Calculated properties

AlIn2GaP3Sb (Pm), +1.6% (001) biaxial strain / DFT (PBEsol) / energy relative to the unstrained cell 5.377 meV/atom / mean in-plane stress, positive in tension 2.163 GPa
Cs4CdSc2Cl12 (R-3m), +1.12% [11-20]/[1-100] shear strain / DFT (PBEsol) / calculated band gap 3.64 eV
Ti3Ni3GeSi2 (Imm2) / DFT (PBEsol) / formation energy -0.79 eV/atom
Ag (Fm-3m), -0.75% (110) biaxial strain / DFT (PBEsol) / volume 16.5 Å³/atom; vs experiment: unstrained Ag (Fm-3m): volume 16.87 Å³/atom (diffraction)
Ag2HgSnS2Se2 (P1), ordered P1 structure with 67% unlike-atom pairs / r2SCAN meta-GGA / energy relative to the C2 order 24.42 meV/atom
Ti4C2SnPb (P2/m) / DFT-LDA / volume 14.7 Å³/atom
C36H30O6 (P-1) / MGGAC / calculated band gap 1.46 eV
YFeIn (C2/m), at 8 GPa / MACE-MPA-0 (machine-learned potential) / volume 19.7 Å³/atom
C20H10N2 (P-1), at p = 3 GPa / r²SCAN+D3(BJ) / volume 8.7 Å³/atom; vs experiment: C20H10N2 (P-1) at ambient pressure: volume 10.24 Å³/atom (100 K, diffraction)
Sc6AsS4 (Cmcm) / DFT (PBEsol) / formation energy -1.76 eV/atom
NbSi2O6 (P-31m), in the NbGe2O6 lattice / DFT (PBEsol) / density of states within about 0.2 eV of the Fermi level 0.593 states/eV per atom
CsWSO6 (P312) / WC (remark: doubtful: it includes the strain energy of another functional's geometry) / formation energy -1.56 eV/atom